First-principles data

β-Be$_3$N$_2$ (10$\bar{1}$0), 4.9 Å film by N12-SX => calculated energy gap 4.0 eV; vs experiment: Be3N2 (Ia-3): band gap 3.8 eV (film, ellipsometry)
rhombohedral AlTa$_6$Ti$_8$ (0001) (R$\bar{3}$, #148), 11.2 Å film by HISS (remark: doubtful: it includes the strain energy of another functional's geometry) => specific surface energy 2.2 J/m²
Ti6Ge2Si (P31m), neutral Ge vacancy, 54-atom cell by MS-B86bl => density of electronic states g(E) within roughly 0.4 eV on either side of the Fermi level 0.749 states/eV per atom
tetragonal ordered Zr$_{0.25}$Ti$_{0.75}$Fe (P4/mmm, #123), $\mathrm{Fe_{Ti}}^{0}$ defect (site 3 of 3), 32-atom cell by optPBE-vdW => density of electronic states g(E) within roughly 0.4 eV on either side of the Fermi level 0.539 states/eV per atom, spin polarisation near the Fermi level 10.76 %, total spin moment m$_s$ of the cell 4.755 μB, highest spin moment of any atom 2.811 μB
orthorhombic MoSSe (Pnnm, #58), 2D sheet, 1 layer by HSE06+D3 => EA 3.8 eV
trigonal VTi$_2$Hf$_3$N$_6$ (P3m1, #156), $\mathrm{Va_{Ti}}^{0}$ defect (site 2 of 2), 48-atom cell, from the pure elements by PBEsol (remark: doubtful: the cells may differ in a second way, such as a distortion that only some of them made, so their differences needn't come from the stated change) => energy of formation 3.6 eV
orthorhombic Co$_3$SrBaO$_5$ (Imm2, #44) by PET-OMat-S (machine-learned potential) => mean atomic volume 14 Å³/atom
BaRuCoO5 (C2/c), (110) surface, 10.4 Å film by r2SCAN (remark: doubtful) => specific surface energy 0.6 J/m²
orthorhombic Ni$_4$Hf$_3$Ge$_2$Si$_2$ (Immm, #71) by GAM => calculated energy gap 0.0 eV
monoclinic Mo$_{10}$W (C2/m, #12) by SOGGA => density of electronic states g(E) within roughly 0.4 eV on either side of the Fermi level 0.639 states/eV per atom
NbRuNiAl (I-4m2), Ir substituting for Ru, 1 in 8 by PBEsol+DMFT => maximum long-time d-shell magnetic moment in the paramagnetic phase 0.130 μB, largest equal-time local magnetic moment of any d shell 1.704 μB
hexagonal AuHf$_4$GeN$_2$ (P$\bar{6}$m2, #187) by WC => density of electronic states g(E) within roughly 0.4 eV on either side of the Fermi level 0.400 states/eV per atom
tetragonal Ti$_2$SiAsTe$_2$ (P$\bar{4}$m2, #115), 2D sheet, 1 layer by HSE06+D3(BJ) => calculated energy gap 0.0 eV
Mg2TiO4 (P4122) by vdW-DF-C09 => calculated max. energy gap near E$_F$ 3.502 eV, calculated energy of the lowest unoccupied state relative to the highest occupied state 3.502 eV
tetragonal InZnFe$_{12}$Ge$_2$ (I4/mmm, #139) by PBEsol => heat of formation 0.0 eV/atom
monoclinic Ti$_3$Nb$_2$C$_5$ (C2/m, #12), $\mathrm{H_{i}}^{0}$ defect, 30-atom cell, from the pure elements by PET-MAD-S 1.6 (machine-learned potential) => energy of formation 1.0 eV
orthorhombic Sn$_2$HfGeO$_8$ (Cmmm, #65) by LAK => conduction-band effective mass 0.31 m_0
hexagonal InNi$_3$Mg$_2$ (11$\bar{2}$0) (P6$_3$/mmc, #194), 7.6 Å film by r2SCAN => workfunction 3.8 eV
SrMg2Rh (Cmcm), (001) surface, 16.0 Å film by HSE06 => workfunction 3.2 eV
monoclinic VCa$_5$O$_6$ (C2/m, #12) by PBEsol+DMFT (remark: not the ground state) => maximum long-time d-shell magnetic moment in the paramagnetic phase 2.936 μB, largest equal-time local magnetic moment of any d shell 3.005 μB
HfZrAs2S2 (Imm2) by optB88-vdW => density of electronic states g(E) within roughly 0.2 eV on either side of the Fermi level 0.181 states/eV per atom
Ti3In, (10-10) film, about 10 Å thick, with Al for the outermost In by PBEsol => mean nearest-neighbour (NN) spacing 2.807 Å, geometric thickness (center to center of the outermost atoms) 8.218 Å, first-neighbor distance from a substitutional site to the film's host atoms 2.782 Å
Ti$_2$O$_3$, thin film exposing the (11$\bar{2}$0) face, about 8 Å thick by PBEsol => a 5.464 Å, b 7.433 Å, mean nearest-neighbour (NN) spacing 1.935 Å, geometric thickness (center to center of the outermost atoms) 6.755 Å
monoclinic Tl$_3$Ag$_2$NaS$_6$ (C2/m, #12) by PBEsol => heat of formation -0.3 eV/atom
tetragonal ordered Cd$_{0.2}$Hg$_{0.8}$Te (I$\bar{4}$m2, #119), $\mathrm{In_{Hg}}$ defect (site 2 of 2), 12.5% In by optB88-vdW => calculated energy of the lowest unoccupied state relative to the highest occupied state 0.000 eV
tetragonal Pd$_8$Fe (100) (I4/mmm, #139), 8.2 Å film by r2SCAN+rVV10 => calculated energy gap 0.0 eV
orthorhombic ordered Sc$_{0.4}$Al$_{0.6}$N (Imm2, #44), $\mathrm{P_{N}}$ defect (next to 4 Al), 1 in 25 by PBEsol => calculated max. energy gap near E$_F$ 1.912 eV, calculated energy of the lowest unoccupied state relative to the highest occupied state 1.912 eV
AgGaBr2I2 (P1), neutral Ag-on-I antisite (site 2 of 2), 30-atom cell, from the pure elements by r2SCAN => energy of formation 1.9 eV
rhombohedral Bi$_2$AsS (11$\bar{2}$0) (R$\bar{3}$m, #166), 8.0 Å film by PET-OMat-S (machine-learned potential) => specific surface energy 0.3 J/m²
tetragonal FeYB (100) (P4/nmm, #129), 12.3 Å film by PBEsol => specific surface energy 2.1 J/m²
monoclinic AlGa$_2$InSe$_6$ (C2/c, #15) by r2SCAN => hole effective mass m$_h$* harmonically averaged over directions 0.286 m_0
rhombohedral Al$_3$GaIn$_3$N$_7$ (R3m, #160), $\mathrm{C_{N}}$ defect (site 3 of 7), 1 in 21 by r2SCAN => energy of substitution 3.8 eV